DFT results

Q: What does LDA give for MgBe3P2N6 (P1)?
A: The volume per atom is 8.4 Å³/atom.

Q: What does GGA-PBEsol give for Sc2ZrN (Immm)?
A: The volume per atom is 17.7 Å³/atom.

Q: What does HSE give for Lu₂AsBi (R-3m)?
A: The volume per atom is 26.4 Å³/atom.

Q: What does GGA-PBEsol give for TiCuZnAl (Pmmm)?
A: The volume per atom is 14.0 Å³/atom.

Q: What does Stillinger-Weber (force field) give for Cd3SeS2 (Cmc21)?
A: The volume per atom is 25.8 Å³/atom.

Q: What does GGA-PBEsol give for CuGaI4 (I-4) (at 1 GPa)?
A: The volume per atom is 32.7 Å³/atom.
As measured, CuGaI4 (I-4) at ambient pressure has a volume of 35.91 Å³/atom (diffraction).

Q: What does SevenNet-0 (machine-learned potential) give for Sr₂BiSbO₆ (R-3) (at 2 GPa)?
A: The volume per atom is 15.0 Å³/atom.

Q: What does r²SCAN give for Nb₂CrMn (Fm-3m)?
A: The volume per atom is 14.4 Å³/atom.

Task: estimate the PET-OMat-S+D3(BJ) (machine-learned potential) result for B₂BrI₅ (Pm) (at 8 GPa).
Answer: volume per atom 25.7 Å³/atom

Q: What does r²SCAN give for InGa₅Sb₆ (R3) (-1% biaxial strain in the (0001) plane)?
A: The volume per atom is 29.3 Å³/atom.

Q: What does r²SCAN give for CdZnSi₂As₄ (I-4) (+2% biaxial strain in the (100) plane)?
A: The volume per atom is 23.2 Å³/atom.

Q: What does rMS-RPBEl give for Zr₅Te (Cmmm) (at 8 GPa)?
A: The volume per atom is 20.8 Å³/atom.